Calculated properties

Crystal & Symmetry & Case & Method & Remark & Result & observed \\
\hline
HfPtSi & Imm2 & - & r²SCAN & - & atomic volume 16 Å^3/atom & HfPtSi (Pnma): volume = 15.91 Å³/atom (diffraction) \\
MgZn2SSe2 & I-4m2 & - & GGA-PBEsol & - & atomic volume 22 Å^3/atom & - \\
Ca₄Mg₂SSe₅ & C2/m, #12 & - & PET-OMat-S+D3(BJ) (machine-learned potential) & - & transverse elastic wave velocity in the polycrystal 3.117 km s⁻¹; elastic-constant Debye temperature T_D 360.9 K & - \\
CuGeAsTe & R3m, #160 & - & r²SCAN & - & average DOS within approximately ±0.2 eV of the Fermi level 0.265 states/eV per atom; average Fermi velocity 4.381 10⁵ m/s & - \\
Cs2NaAlBr5F & I4mm & - & HSE06 & - & average electron effective mass 0.36 m0 & - \\
YScO3 & Imma & - & HSE06 & - & calculated E_g 5.2 eV & YScO3 (amorphous): band gap = 6.0 eV (film) \\
Ru₂AuAl₃ & P4/mmm, #123 & on the lattice of Ru2CuAl3 & r²SCAN & - & electrical resistivity at 300 K 5 μΩ·cm & - \\
CoPt₃ & C2/m, #12 & - & PET-OMat-S (machine-learned potential) & - & incompressibility 214 GPa & - \\
Ge3Sn & P-6m2 & - & WC & doubtful: it includes the strain energy of another functional's geometry & enthalpy of formation 0.0 eV atom⁻¹ & - \\
LuAl & Pm-3m, #221 & +1.6% uniaxial strain along [001] & optB86b-vdW & - & average DOS within approximately ±0.2 eV of the Fermi level 0.414 states/eV per atom; average Fermi velocity 6.355 10⁵ m/s; E(ε) − E(0) 0.343 meV atom⁻¹; uniaxial stress (tension positive) 0.445 GPa & - \\
Ta₂ZnAl & Amm2, #38 & - & HSEsol & - & incompressibility 176 GPa & - \\
chalcopyrite AgAlS2 & I-42d & - & PBEsol+D3 & - & calculated E_g 2.1 eV & band gap = 3.13 eV (single crystal, room-temperature gap) \\
AgAlGeSe₄ & I-4, #82 & - & PET-OMat-S (machine-learned potential) & without LO-TO splitting & maximum zone-center phonon frequency (no LO-TO splitting) 347 cm⁻¹ & - \\
Rb₂PdC₂ & P-3m1, #164 & on the lattice of K2PdC2 & evGW@r2SCAN & - & calculated direct band gap 2.993 eV & unstrained Rb2PdC2 (P-3m1): smallest direct gap = 2.77 eV (powder, diffuse reflectance) \\
Pt₂AgGa & P4/mmm, #123 & - & HSE06 & - & elastic-constant Debye temperature T_D 261.3 K & - \\
Ti₃W₂ & R-3m, #166 & - & LDA & - & atomic volume 15 Å^3/atom & - \\